- TaNb3N4 (space group P-6m2), ε_[0001] = -0.75%, uniaxial: GGA-PBEsol atomic volume 11 Å³/atom
- Pd3Ni4Ge4Si (space group I4mm): PET-OMat-S (machine-learned potential) lowest zone-centre optic mode frequency (negative when imaginary) 59.10 cm-1
- In2GaAlSb4 (space group Pm), -0.8% biaxial strain parallel to (100): GGA-PBEsol cell length a 6.358 Å, lattice parameter b 4.441 Å, unit-cell edge length c 8.892 Å, calculated density 5.379 g/cm^3, ⟨d_NN⟩ 2.687 Å, minimum first-shell distance around Sb 2.638 Å
- SrAl2TiO6 (space group P4/mmm): GGA-PBEsol calculated density 4.799 g/cm^3, ⟨d_NN⟩ 1.966 Å, cell length a 3.670 Å, unit-cell edge length c 7.332 Å, mean distance d_avg of the 12 nearest atoms from the Ti site 2.477 Å
- CaSrSn2O6 (space group P4/mmm): SevenNet-0 (machine-learned potential) atomic volume 14 Å³/atom
- wurtzite ZnSe (space group P63mc), -1% biaxial strain in the (0001) plane: GGA-PBEsol strain perpendicular to the (0001) plane 0.622 %
- Co2ZrSnH6 (space group Amm2), -1.6% biaxial strain parallel to (001): GGA-PBEsol cell length a 4.422 Å, lattice parameter b 3.336 Å, unit-cell edge length c 11.26 Å, calculated density 6.675 g/cm^3, ⟨d_NN⟩ 1.711 Å, minimum first-shell distance around H 1.550 Å
- BaAg5 (space group P6/mmm), keeping the BaPt5 lattice: GGA-PBE density of states N(E) averaged over approximately E_F ± 0.2 eV 0.470 states/eV per atom
- TaMoPt4Si6 (space group Pm), +0.8% uniaxial strain along [001]: GGA-PBE longest center-to-vertex distance in the Ta coordination polyhedron 2.981 Å, mean strain normal to the load axis -0.226 %
- Pb2FeNbO6 (space group Pmm2), spin-polarized, FM: GGA-PBEsol net magnetization 0.4 μB per atom
- Sc3InN4 (space group R-3m), -1% biaxial strain in the (0001) plane: LAK theoretical band gap 1.2 eV
- Fe2P-type Pd2Ge, +3% biaxial strain parallel to (0001): GGA-PBEsol density of states N(E) averaged over approximately E_F ± 0.2 eV 0.243 states/eV per atom, energy difference ΔE with respect to the unstrained lattice 5.714 meV/atom, half-trace of the in-plane stress tensor (compression negative) 2.256 GPa
- Bi2FeAlO6 (space group R3), ε_[0001] = +3%, uniaxial: LDA+U maximum site-projected spin moment 4.188 Bohr magnetons
- Sr3MgNb2O9 (strontium magnesium niobate) (space group P-3m1), ε_[11-20] = +0.5%, uniaxial: RPBE (remark: doubtful) directionally averaged hole effective mass (harmonic mean) 1.303 m_0
- NbReS4, sheet: RPBE electron affinity 4.4 eV
- cubic double perovskite Ba2YBiO6: CHGNet 0.3.0 (machine-learned potential) atomic volume 17 Å³/atom; vs measured: volume 15.73 Å³/atom (diffraction)